Computed values

compound & symmetry & case & functional & result & measured \\
\hline
tetragonal BaC4O4 (barium squarate) & I4/mcm & - & a fit to the RPA's screening (on r2SCAN's bands) & inverse range of the screening 1.33 Å⁻¹ & - \\
alpha-zinc pyrovanadate & C2/c & - & Boltzmann equation in r2SCAN & share of the lattice thermal conductivity that is tunnelling between modes at 300 K by the Boltzmann equation in r2SCAN 23.43 %; ratio of the best direction's lattice thermal conductivity to the worst's at 300 K by the Boltzmann equation in r2SCAN 1.34; lattice thermal conductivity in its worst direction at 300 K by the Boltzmann equation in r2SCAN 2.06 W/(m K); mean width of the phonons, as a share of their frequency, at 300 K by the Boltzmann equation in r2SCAN 4.23 %; mean lattice thermal conductivity in r2SCAN at 300 K 2.4 W/(m K) & - \\
Ta2O2(Se2O5)(SeO3)2 & Pc & - & r2SCANh & energy of formation -1.6 eV per atom & - \\
NaCl-type zirconium monoarsenide & - & - & phonons alone in r2SCAN, at 300 K & mean free path of electrons at 300 K in r2SCAN, with any correction for spin-orbit coupling 2.7 nm; phonon-limited resistivity at 300 K 41.07 μΩ cm & ZrAs (P63/mmc): resistivity 393 μΩ cm (powder, 300 K, four-lead) \\
Ag2B2TeS3 & C2 & - & r²SCAN & energy of formation -0.2 eV per atom & - \\
tetragonal ordered MgSe0.5S0.5 & P-4m2 & - & DD-RSH-CAM with spin-orbit coupling & calculated excess of the least direct gap over the band gap by DD-RSH-CAM 0.00 eV & - \\
rhombohedral Pb3Sb8 & R-3m & - & r2SCAN+rVV10 & net moment 0.0 μB per atom & - \\
orthorhombic Sb2Tc & Pnnm & - & r²SCAN & energy of formation -0.1 eV per atom & - \\
CsCrN2 & Fd-3m & - & r²SCAN & largest atomic moment 0.99 μB; magnetisation 0.17 T; size of the spin polarisation at Fermi level 83 %; lead of parallel spins over the best other order 30 meV per magnetic atom & - \\
hexagonal GaSb3Zr5 & P6_3/mcm & (10-10) slab & r²SCAN & work function 4.1 eV & - \\
orthorhombic AgCdF3 & Pnma & - & r2SCAN+rVV10 & energy of formation -1.9 eV per atom & - \\
Y4TeSe3 & P63/mmc & - & r²SCAN & root-mean-square Fermi velocity 4.20 10⁵ m/s; plasma frequency along a 2.95 eV; plasma frequency along b 2.95 eV; plasma frequency along c 1.93 eV & - \\
orthorhombic Hg2Se3Zn & Imm2 & temperature: 300 & r2SCAN+rVV10 & share of the heat-carrying phonons' scattering that is by four-phonon collisions at 300 K by the Boltzmann equation in r2SCAN 42.9 %; free path beyond which half of the heat is carried at 300 K by the Boltzmann equation in r2SCAN 6.8 nm & - \\
orthorhombic CaNb3O6 & Immm & - & Meep, on r2SCAN with the gap of HSE06 & wire-grid extinction ratio at 365 nm 11.9 dB; wire-grid transmittance at 365 nm 70 % & - \\
triclinic ordered GeSe0.5S0.5 & P-1 & - & strained cells' levels (r2SCAN, without spin-orbit coupling) & holes' deformation potential 1.7 eV & - \\
triclinic Al4O11Y4 & P1 & - & r2SCAN's bands fitted to HSE06's (with spin-orbit coupling) & band gap of the bands used, in HSE06 with spin-orbit coupling 2.77 eV & - \\